Calculated properties

Measurements on unstrained BP (F-43m) find a volume of 11.77 Å³/atom (diffraction). With GFN1-xTB (tight binding), we obtain for wurtzite BP (+2.4% biaxial strain parallel to (11-20)) a volume per atom of 12.5 Å^3/atom.